Simulation summary

HISS predicts that a (101) slab of Mn2Ta3W (roughly 12 Å in thickness, a {310} face of the cubic parent, outermost manganese substituted with cobalt) (remark: doubtful: a missing or small moment may come from starting with too little spin, or none) has a work function of 4.1 eV.
r2SCAN meta-GGA gives Cu2HfSe4Tl2 in #12 a mean electron mass of 0.38 m_e.
r2SCAN meta-GGA predicts that Ba substituting for Cs (site 2 of 2) in Cs3As2Cl9 in P-3m1 (1 in 6) has a net spin moment of the cell of 1 μB and a largest spin moment on one atom of 0.402 μB.
DFT-LDA gives the (001) PtPu2 surface in #62 (slab thickness = 18.4 Å) a calculated band gap of 0.0 eV.
r2SCAN meta-GGA predicts that palladium substituting for rhodium (Pd_Rh) in LaRhSb2 in #12 (sublattice concentration 1/8) (remark: doubtful: the cells may differ in a second way, such as a distortion that only some of them made, so their differences needn't come from the stated change) has a density of states within about 0.4 eV of the Fermi level of 0.589 states/eV per atom.
r2SCAN meta-GGA predicts that SrFeRhAs2 in I-4m2 has a volume of 19 Å³/atom.
SCAN+rVV10 predicts that barium substituting for yttrium (Ba_Y) in AgSe2Y in #113 (x_Ba = 25%) has a calculated widest gap near the Fermi level of 1.310 eV and a calculated gap between filled and empty levels of 0.000 eV.
r2SCAN meta-GGA predicts that NbCr2 in P63/mmc has a lattice constant a of 4.868 Å, a lattice constant c of 8.010 Å, a density of 7.957 g/cm³, a mean distance to the nearest neighbour of 2.551 Å and a shortest distance between two atoms of 2.391 Å. Experimentally, NbCr2 (P63/mmc) has a = 4.93, c = 8.12 Å (experimental value quoted from Pearson's Handbook) and a density of 7.6 g/cm³ (C14).
DFT (PBEsol) gives InMgNiRh in #216 a volume of 15 Å³/atom.
DFT (PBEsol) predicts that the (110) cubic Li2S surface (slab thickness = 10.1 Å) has a surface energy of 0.6 J/m2.
HSE12 predicts that a (101) slab of Au5Co (slab thickness ca. 11 Å, Miller indices {331} referred to the underlying cubic lattice) has a net moment of 0.4 μB/atom.
DFT-LDA gives silicon substituting for gallium (Si_Ga) in Ga2O9Sr3Ta in #164 (sublattice concentration 1/4) (remark: doubtful: it includes the strain energy of another functional's geometry) a substitution energy of -4.7 eV.